Computed values

formula; symmetry; system; functional; remark; result; experimental value
Li2Co3CuB (lithium cobalt copper boride); #227; -; GGA-PBE; -; a 10.48 Å; -
TaMoPt2Se8 (tantalum molybdenum platinum selenide); #187; -; r2SCAN+rVV10; -; "a 3.456 Å; c 25.04 Å; crystallographic density Dx 8.325 g/cm^3; mean nearest-neighbour distance 2.552 Å; shortest Se–X distance (X in the first shell) 2.502 Å; maximum distance from Se to its first-shell neighbors 2.594 Å"; -
Mo3ReS8 (molybdenum rhenium sulfide); #44; +1% biaxial strain in the (010) plane; PBE+D3(BJ); -; "a 3.165 Å; b 23.98 Å; c 5.508 Å; crystallographic density Dx 5.802 g/cm^3; mean nearest-neighbour distance 2.396 Å; shortest Mo–X distance (X in the first shell) 2.400 Å"; -
Ti-Mo-Nb-Ru compound Ti2MoNbRu4; #47; -1.2% biaxial strain in the (100) plane; GGA-PBE; -; "a 3.072 Å; b 5.996 Å; c 6.425 Å; crystallographic density Dx 9.664 g/cm^3; mean nearest-neighbour distance 2.649 Å; shortest Nb–X distance (X in the first shell) 2.749 Å"; -
CdZnS2 (cadmium zinc sulfide); #115; -3% biaxial strain in the (001) plane; GGA-PBE; -; "a 3.880 Å; c 5.959 Å; crystallographic density Dx 4.479 g/cm^3; mean nearest-neighbour distance 2.403 Å; shortest Cd–X distance (X in the first shell) 2.539 Å; maximum distance from Cd to its first-shell neighbors 2.539 Å"; -
TaAs2 (tantalum arsenide); #12; +1.6% biaxial strain in the (010) plane; GGA-PBEsol; -; "a 9.494 Å; b 3.340 Å; c 7.879 Å; crystallographic density Dx 10.12 g/cm^3; mean nearest-neighbour distance 2.621 Å; shortest Ta–X distance (X in the first shell) 2.668 Å"; "TaAs2 (monoclinic C2/m): a = 9.343, b = 3.386, c = 7.762 Å (X-ray powder diffraction, on the paper's own axes); unstrained TaAs2 (NbAs2 type, C2/m): density 10.34 g/cm³ (X-ray density, X-ray diffraction)"
Sb2O5; #14; -1.6% biaxial strain in the (100) plane; r²SCAN; -; "a 9.908 Å; b 4.770 Å; c 7.092 Å; crystallographic density Dx 6.833 g/cm^3; mean nearest-neighbour distance 1.929 Å; shortest O–X distance (X in the first shell) 1.877 Å"; unstrained Sb2O5 (C2/c): density 6.7 g/cm³
AuCuO (gold copper oxide); #67; at 1.5 GPa; DFT-LDA; doubtful; "a 6.004 Å; b 6.882 Å; c 4.112 Å; maximum distance from O to its first-shell neighbors 2.017 Å"; -
Al5P2As2Sb; Imm2; -; GGA-PBEsol; -; "a 4.023 Å; b 4.024 Å; c 28.38 Å; crystallographic density Dx 3.385 g/cm^3; mean nearest-neighbour distance 2.444 Å"; -
CuPt-ordered InGaAs2; #160; +1.2% biaxial strain in the (0001) plane; GGA-PBEsol; -; "a 4.211 Å; c 20.29 Å; crystallographic density Dx 5.346 g/cm^3; mean nearest-neighbour distance 2.516 Å; shortest In–X distance (X in the first shell) 2.602 Å; maximum distance from In to its first-shell neighbors 2.633 Å"; -
CaCo2B2 (calcium cobalt boride); #70; -; GGA-PBE; -; "a 5.590 Å; b 8.698 Å; c 10.00 Å"; -
K8Cu3Co2O10 (potassium copper cobalt oxide); #8; -; PBE+U; -; "a 10.02 Å; b 14.43 Å; c 6.156 Å; angle between the a and c axes of the conventional cell 114.4 deg"; -
AlBSb2; Pmma; at 3 GPa; rev-vdW-DF2; -; "a 5.287 Å; b 4.395 Å; c 7.221 Å; crystallographic density Dx 5.569 g/cm^3; mean nearest-neighbour distance 2.365 Å; shortest Sb–X distance (X in the first shell) 2.225 Å"; -
Mo4SeTe7; #156; -; rev-vdW-DF2; -; "a 3.505 Å; c 27.86 Å; crystallographic density Dx 7.596 g/cm^3; mean nearest-neighbour distance 2.702 Å; shortest Te–X distance (X in the first shell) 2.725 Å; maximum distance from Te to its first-shell neighbors 2.735 Å"; -
Ag3In3Bi2; Pm; at 3 GPa; r²SCAN; -; "a 5.678 Å; b 4.576 Å; c 7.283 Å; crystallographic density Dx 9.627 g/cm^3; mean nearest-neighbour distance 2.873 Å; shortest Ag–X distance (X in the first shell) 2.801 Å"; -
CoNi3Si4 (cobalt nickel silicide); #6; -; GGA-PBE; -; "a 5.226 Å; b 3.233 Å; c 5.728 Å; crystallographic density Dx 5.961 g/cm^3; mean nearest-neighbour distance 2.280 Å; angle between the a and c axes of the conventional cell 90.17 deg"; -
SnSiO4; #20; +2.4% uniaxial strain along [100]; GGA-PBE; -; "a 7.612 Å; b 7.392 Å; c 7.546 Å; crystallographic density Dx 3.298 g/cm^3; mean nearest-neighbour distance 1.693 Å; shortest Si–X distance (X in the first shell) 1.640 Å"; -
TaWC2 (tantalum tungsten carbide); #12; -0.75% biaxial strain in the (001) plane; GGA-PBEsol; -; "a 10.23 Å; b 3.081 Å; c 5.444 Å; crystallographic density Dx 15.30 g/cm^3; mean nearest-neighbour distance 2.148 Å; shortest W–X distance (X in the first shell) 2.136 Å"; -
BaNi2GeSn; #107; +2% uniaxial strain along [110]; GGA-PBE; -; "a 4.416 Å; c 11.45 Å; crystallographic density Dx 6.638 g/cm^3; mean nearest-neighbour distance 2.627 Å; shortest Ba–X distance (X in the first shell) 3.470 Å; maximum distance from Ba to its first-shell neighbors 4.416 Å"; -
CoFe; Cmm2; -; GGA-PBEsol; -; "a 2.784 Å; b 3.960 Å; c 11.82 Å; crystallographic density Dx 8.774 g/cm^3; mean nearest-neighbour distance 2.407 Å; shortest Co–X distance (X in the first shell) 2.400 Å"; CoFe (phase not stated): density 8.3 g/cm³ (Permendur, nominal 50% Co)
TiMn2P (titanium manganese phosphide); #141; -; GGA-PBE; -; "a 3.561 Å; c 31.12 Å"; -
GeSiN2O; #9; -; GGA-PBEsol; -; "a 9.142 Å; b 5.646 Å; c 4.991 Å; crystallographic density Dx 3.732 g/cm^3; mean nearest-neighbour distance 1.698 Å; angle between the a and c axes of the conventional cell 90.71 deg"; -
perovskite YScO3; -; +4.5% biaxial strain in the (001) plane; GGA-PBE; -; "a 6.000 Å; b 8.353 Å; c 5.262 Å; crystallographic density Dx 4.581 g/cm^3; mean nearest-neighbour distance 2.152 Å; shortest O–X distance (X in the first shell) 2.100 Å"; unstrained YScO3 (perovskite, Pnma): density 4.931 g/cm³ (from unit-cell volume)
GaAl2N3 (gallium aluminum nitride); #8; -0.5% biaxial strain in the (001) plane; GGA-PBE; -; "a 11.52 Å; b 3.142 Å; c 7.500 Å; crystallographic density Dx 4.194 g/cm^3; mean nearest-neighbour distance 1.908 Å; shortest Al–X distance (X in the first shell) 1.890 Å"; -
Zr2CrB2 (zirconium chromium boride); #127; -; GGA-PBE; not the ground state; "a 6.208 Å; c 3.409 Å; crystallographic density Dx 6.473 g/cm^3; mean nearest-neighbour distance 2.243 Å; shortest Zr–X distance (X in the first shell) 2.522 Å; maximum distance from Zr to its first-shell neighbors 2.837 Å"; -
SnGeSi2O8; Cmmm; +1.6% biaxial strain in the (001) plane; GGA-PBE; -; "a 6.317 Å; b 6.472 Å; c 5.743 Å; crystallographic density Dx 5.311 g/cm^3; mean nearest-neighbour distance 1.861 Å; shortest Sn–X distance (X in the first shell) 2.011 Å"; -
TaSnO4 (tantalum tin oxide); #65; at 3 GPa; GGA-PBEsol; -; "a 6.764 Å; b 6.884 Å; c 3.093 Å; crystallographic density Dx 8.386 g/cm^3; mean nearest-neighbour distance 2.027 Å; mean distance d_avg of the 6 nearest atoms from the Ta site 2.036 Å"; -
Ba2TiSnO6 (barium titanium tin oxide); #123; -0.5% biaxial strain in the (001) plane; GGA-PBE; -; "a 4.099 Å; c 8.225 Å; crystallographic density Dx 6.456 g/cm^3; mean nearest-neighbour distance 2.189 Å; shortest Ti–X distance (X in the first shell) 1.975 Å; maximum distance from Ti to its first-shell neighbors 2.049 Å"; -
rhombohedral BiFeO3; -; at 7.5 GPa; GGA-PBEsol; -; "a 5.479 Å; c 13.17 Å; crystallographic density Dx 9.103 g/cm^3; mean nearest-neighbour distance 1.995 Å; shortest Fe–X distance (X in the first shell) 1.914 Å; maximum distance from Fe to its first-shell neighbors 2.054 Å"; "BiFeO3 (R3c) at ambient pressure: density 8.31 g/cm³ (polycrystal, pycnometer); BiFeO3 (R3c) at ambient pressure: a = 5.572, c = 13.835 Å (10 K, diffraction)"
Ag2MnI6O18; P3; -; PBE+U; -; "a 9.739 Å; c 5.484 Å"; -
Y2Mn2S7 (yttrium manganese sulfide); #227; no spin; GGA-PBEsol; -; "a 11.76 Å; crystallographic density Dx 4.183 g/cm^3; mean nearest-neighbour distance 2.340 Å"; -
RuCoNi2Si8 (ruthenium cobalt nickel silicide); #10; -; DFT-LDA; -; "a 6.637 Å; b 3.773 Å; c 6.637 Å; crystallographic density Dx 5.346 g/cm^3; mean nearest-neighbour distance 2.300 Å; angle between the a and c axes of the conventional cell 110.2 deg"; -